Calculations on FeCuSb in #129 with r²SCAN yield a magnetic moment of 0.87 μB per atom. As measured, it has a saturation moment per atom of 0.5667 μB (polycrystal, 2 K, SQUID magnetometry).
With r²SCAN, we obtain for KNa3Li12Si4O16 in #87 a magnetic moment of 0.00 μB per atom.
With HSE, we obtain for PZT 75/25 in #107 a magnetic moment of 0.00 μB per atom.
Calculations on tribarium tungstate in #225 with r2SCAN+rVV10 yield a magnetic moment of 0.00 μB per atom.
With r²SCAN, we obtain for tricalcium aluminate in #166 a magnetic moment of 0.00 μB per atom.
Calculations on Ca16Cr15TaO48 in P-1 with r2SCAN+U yield a magnetic moment of 0.04 μB per atom.
Calculations on Sc5ZrN4 in #164 with r²SCAN yield a magnetic moment of 0.00 μB per atom.
With r²SCAN, we obtain for Y3Tl in #194 a magnetic moment of 0.47 μB per atom.
With r2SCAN+rVV10, we obtain for K2PdC2 in P-3m1 a magnetic moment of 0.00 μB per atom.
With r2SCAN+rVV10, we obtain for La3SnO6 in #148 a magnetic moment of 0.00 μB per atom.
Calculations on CuPO3 in R-3 with r²SCAN yield a magnetic moment of 0.00 μB per atom.
With r2SCAN+rVV10, we obtain for Bi3AsTe2 in C2/c a magnetic moment of 0.00 μB per atom.
Calculations on K16Bi7GaCl40 in #8 with HSEsol yield a magnetic moment of 0.00 μB per atom.
Calculations on Mn3WO6 in #148 with r2SCANh yield a magnetic moment of 0.00 μB per atom.
Calculations on Bi4Ge5IrO18 in #6 with r²SCAN (remark: the magnetic order is undecided) yield a magnetic moment of 0.04 μB per atom.
With LDA, we obtain for Hf4Zr3N8 in #12 a magnetic moment of 0.00 μB per atom.
Calculations on Sr4Ni3O9 in #150 with r2SCAN+U (remark: the magnetic order is undecided) yield a magnetic moment of 0.04 μB per atom.
Calculations on HfTeS in #164 with r2SCAN+rVV10 yield a magnetic moment of 0.00 μB per atom.
With r²SCAN, we obtain for Ho3Te2 in #62 (remark: 4f moments left out) a magnetic moment of 0.00 μB per atom.
Calculations on Cu2Ta4O11 in #15 with HSE yield a magnetic moment of 0.00 μB per atom.
Calculations on Ni3CuN in Pm-3m with r²SCAN yield a magnetic moment of 0.20 μB per atom.
With HSE06+D3, we obtain for Ag2CdGeTe2Se2 in #5 a magnetic moment of 0.00 μB per atom.
With r²SCAN, we obtain for PrNiGe in #62 (remark: 4f moments left out) a magnetic moment of 0.00 μB per atom.
With r²SCAN, we obtain for Sn3Ge in #115 a magnetic moment of 0.00 μB per atom.
With r2SCAN+U, we obtain for Mn16O31N in #42 a magnetic moment of 0.10 μB per atom.
Calculations on Hf2NiAl3 in #194 with r²SCAN (remark: the magnetic order is undecided) yield a magnetic moment of 0.22 μB per atom.
Calculations on BaSbBr in #11 with r2SCAN+rVV10 yield a magnetic moment of 0.00 μB per atom.
Calculations on Y3Si5 in #43 with r²SCAN yield a magnetic moment of 0.00 μB per atom.
With r2SCAN+rVV10, we obtain for CaCdO2 in #166 a magnetic moment of 0.00 μB per atom.
Calculations on MgHf2O5 in #63 with r²SCAN yield a magnetic moment of 0.00 μB per atom.
With r²SCAN, we obtain for YNbO2(SeO3)2 in #64 a magnetic moment of 0.00 μB per atom.
With r²SCAN, we obtain for ThNiCu in #51 a magnetic moment of 0.00 μB per atom.